Calculated properties

When LaCo (P63/mmc) (+1% biaxial strain in the (0001) plane) is calculated with DFT (r2SCAN) (remark: doubtful), the total magnetic moment per atom is 0.30 Bohr magnetons per atom. We ran hybrid DFT (HSE06) on Hf3MoCo2Ge3 (Amm2) and found that its ΔEf is -0.52 eV atom⁻¹. We ran vdW-DF-cx on orthorhombic VCoSi (Pnma) (+3.6% shear strain between [100] and [010]) and found that its electronic DOS in a window of about ±0.4 eV centered on the Fermi energy is 0.736 states/eV per atom. We ran hybrid DFT (HSE06) on monoclinic CsRbK2Pt2Te4 (C2) (+0.5% biaxial strain in the (010) plane) and found that its theoretical Eg (direct) is 2.140 eV, its E_strain is 0.372 meV per atom and its mean in-plane normal stress in the tension-positive convention is 0.334 GPa. We ran PET-OMAD-S (machine-learned potential) on hexagonal Ta4InSnC2 (P-6m2) and found that its ΔEf is -0.45 eV atom⁻¹. When monoclinic BaCa4Te3Se2 (Cm) (+2.4% biaxial strain in the (010) plane, other dimensions held) is calculated with DFT-PBEsol, the hole effective mass (harmonic mean over directions) is 0.365 m_e, the E_strain is 10.21 meV per atom and the mean in-plane normal stress in the tension-positive convention is 2.101 GPa. We ran DFT-PBEsol on hexagonal CoIn8 (P-62m) (-1.5% biaxial strain in the (0001) plane) (remark: doubtful) and found that its E_strain is 1.723 meV per atom. We ran DFT (r2SCAN) on CrAsSiO (Pmmn) (spins up-down-up-down) and found that its total magnetic moment per atom is 0.00 Bohr magnetons per atom. When CoPtNi2Si4 (I4mm) (+1.2% biaxial strain in the (001) plane) is calculated with hybrid DFT (HSE06), the electronic DOS in a window of about ±0.2 eV centered on the Fermi energy is 0.194 states/eV per atom, the E_strain is 2.969 meV per atom and the mean in-plane normal stress in the tension-positive convention is 3.582 GPa. We ran DFT (r2SCAN) on Ta2Si (I4/mcm) (+0.8% uniaxial strain along [100]) and found that its electronic DOS in a window of about ±0.2 eV centered on the Fermi energy is 0.499 states/eV per atom, its E_strain is 0.769 meV per atom and its uniaxial tensile stress (negative in compression) is 2.008 GPa. When Pd2B (Pnnm) is measured, a = 4.692, b = 5.127, c = 3.11 Å (diffraction, on the paper's own axes) and the density is 9.93 g/cm³ (orthorhombic, theoretical density). We ran DFT (r2SCAN) on Pd2B (Pnnm) and found that its unit-cell parameter a is 4.719 Å, its b-axis length is 5.134 Å, its unit-cell parameter c is 3.154 Å, its crystallographic density Dx is 9.721 g/cc, its mean nearest-neighbour distance is 2.112 Å and its shortest bond length from B to its first coordination sphere is 2.112 Å. Measurements on FePt6Cu (alloy, Pm-3m) find a saturation moment per atom of 0.5125 μB (5 K, SQUID magnetization at 5 T). When tetragonal FePt6Cu (P4/mmm) is calculated with r2SCAN+SOC, the total magnetic moment per atom is 0.56 Bohr magnetons per atom. We ran N12 on tetragonal Ba2Pb2Sb2O (I4/mmm) and found that its volume is 31.3 Å³ per atom. We ran DFT (r2SCAN) on RhPt5Al4 (P4/mmm) (remark: doubtful) and found that its electronic DOS in a window of about ±0.2 eV centered on the Fermi energy is 0.634 states/eV per atom. When rhombohedral Ga2Al2As3Sb (R3m) is calculated with DFT-PBEsol, the theoretical E_gap is 0.00 eV. We ran hybrid DFT (HSE06) on tetragonal BaYFe2O5 (P4/mmm) and found that its highest spin moment of any atom is 3.994 μB.